DFT results

Task: estimate the MACE-MPA-0 (machine-learned potential) result for GaAlPSb (space group P3m1).
Answer: volume 25 Å³/atom

Task: estimate the DFT-r2SCAN result for a sheet of HfZrSe4 (remark: doubtful).
Answer: mean electron effective mass 0.36 m_e

Q: What does DFT-PBEsol give for SrPbZr2O6 (space group Pmm2) (on the lattice of CaPbZr2O6)?
A: The calculated band gap is 3.3 eV.

Task: estimate the HSE03 result for In₃GaTe₂Se₂ (space group P3m1) (uniaxially strained by -4.5% along [11̄00], zero transverse strain).
Answer: calculated band gap 1.0 eV

Q: What does PBEsol0 give for Pb₃SnHf₂O₉ (space group P4/mmm)?
A: The calculated smallest direct gap is 4.176 eV.

Task: estimate the DFT-PBEsol result for HfWO₅ (space group Pm) ((100) biaxial strain, ε = -3%) (remark: doubtful).
Answer: energy relative to the unstrained cell 18.71 meV/atom

Q: What does PBE+D4 give for Mg5ZnO6 (space group Cmmm)?
A: The mean electron effective mass is 0.30 m_e.

Task: estimate the DFT-PBE result for NaLiNb₂O₆ (space group R3) ((0001) biaxial strain, ε∥ = +1.5%, ε⊥ = 0).
Answer: mean distance to the nearest neighbour 1.964 Å, shortest distance from Li to its first shell of neighbours 2.159 Å and longest distance from Li to its first shell of neighbours 2.386 Å

Q: What does DFT-PBEsol give for ordered CoHg₀.₅Cd₀.₅ (space group Fm3̄m) (remark: not the ground state)?
A: The density of states within about 0.2 eV of the Fermi level is 2.094 states/eV per atom, the mean Fermi velocity is 1.359 10⁵ m/s and the largest spin moment on one atom is 1.113 μB.

Q: What does PBE+D3(BJ) give for phosphorus (space group Cmce) ((010) biaxial strain, ε = +0.8%)?
A: The density of states within about 0.2 eV of the Fermi level is 0.041 states/eV per atom, the energy relative to the unstrained cell is 1.077 meV/atom and the mean in-plane stress, positive in tension is 1.338 GPa.

Q: What does rev-vdW-DF2 give for PtCu₅ (space group Cmmm) (uniaxial strain ∥ [001]: -1%)?
A: The density of states within about 0.2 eV of the Fermi level is 0.317 states/eV per atom.

Task: estimate the DFT-PBEsol result for Mn₂CoNi (space group P2/m) ((001) biaxial strain, ε = -1.2%).
Answer: density of states within about 0.2 eV of the Fermi level 1.564 states/eV per atom, mean Fermi velocity 2.671 10⁵ m/s, energy relative to the unstrained cell 6.267 meV/atom and mean in-plane stress, positive in tension -8.530 GPa

Task: estimate the DFT-r2SCAN result for Ru₃Pd₂Ge₂Si₃ (space group Cmmm).
Answer: formation energy -0.3 eV/atom

Q: What does AM05 give for Ta₂NbCrV₂C₄ (space group Pm)?
A: The volume is 11 Å³/atom.

Q: What does DFT-PBEsol give for Mn3Sn (space group P63/mmc)?
A: The volume is 13 Å³/atom.

Task: estimate the DFT-r2SCAN result for BaVF₇ (space group P2₁/m).
Answer: net magnetic moment 0.0 μB/atom

Experiment gives unstrained GaN (zinc blende, F-43m) a band gap of 3.28 eV (direct).
Task: estimate the DFT-r2SCAN result for zinc-blende GaN (space group F-43m) (+1% biaxial strain in the (110) plane).
Answer: calculated smallest direct gap 2.003 eV

Q: What does MACE-MPA-0 (machine-learned potential) give for zirconium germanate (space group P2/c)?
A: The lowest optical phonon at the zone centre (negative if imaginary) is 82.74 cm⁻¹.

Q: What does DFT-HSE06 give for Cr2S3 (space group R-3)?
A: The net magnetic moment is 0.0 μB/atom.

Q: What does DFT-PBE give for InTiF₄ (space group P4̄3m)?
A: The formation energy is -2.6 eV/atom.

Task: estimate the DFT-PBE result for Mn₂Os₅Si₄ (space group Pbam).
Answer: net magnetic moment 0.0 μB/atom

Q: What does rigid-ion Morse (force field) give for BaSrZrTiO₆ (space group Pmm2) (uniaxial strain ∥ [001]: +0.75%) (remark: doubtful)?
A: The energy relative to the unstrained cell is 0.628 meV/atom and the uniaxial stress, positive in tension is 1.957 GPa.

Task: estimate the PBE+D3(BJ) result for CuAlCl4 (space group Cmmm) (remark: doubtful).
Answer: hole mass (harmonic mean over directions) 2.359 m_e

In experiments on Fe0.5Pd0.5 (alloy, Fm-3m), the saturation moment per atom is 1.586 μB.
Task: estimate the DFT-PBE result for PdFe (space group Pm-3m) (remark: not the ground state).
Answer: net magnetic moment 1.7 μB/atom